Computed values

We ran r2SCAN+rVV10 on B2 TiCo (Pm-3m) and found that its net magnetization is 0.45 μB per atom.
We ran RPBE on Pb₂MnO₄ (P4̄2₁c) and found that its formation energy per atom is -1.27 eV/atom.
We ran GGA-PBEsol on K₃NaSn₃Se₈ (P4/nbm) and found that its average volume per atom is 29.9 Å^3/atom.
When potassium ferrite (KFeO₂) (Pbca) is calculated with B3LYP, the formation energy per atom is -1.91 eV/atom. Measurements on KFeO2 (Pbca) find a formation enthalpy of -691 kJ/mol (298 K, thermochemical tables).
When zirconium tetrachloride (ZrCl₄) (P2/c) is calculated with MS2, the average volume per atom is 31.0 Å^3/atom. In the lab, it shows a volume of 27.82 Å³/atom (diffraction).
We ran r2SCAN+D3 on YbTe (Fm-3m) and found that its TO phonon frequency at Γ is 123 cm-1. When YbTe (Fm-3m) is measured, the zone-centre TO phonon is 98 cm⁻¹ (IR).
When bunsenite (nickel(II) oxide) (at the r2SCAN+U geometry) is calculated with G0W0@HSE06, the calculated minimum direct band gap is 5.37 eV. When NiO (R-3m) is measured, the band gap is 3.5 eV (4 K, optical reflectivity).
We ran GGA-PBEsol on gahnite (zinc aluminate) and found that its bulk modulus B is 202 GPa. Experimentally, it has a bulk modulus of 201.7 GPa (gahnite, powder, isothermal, third-order Birch-Murnaghan, unusually high K' = 7.62).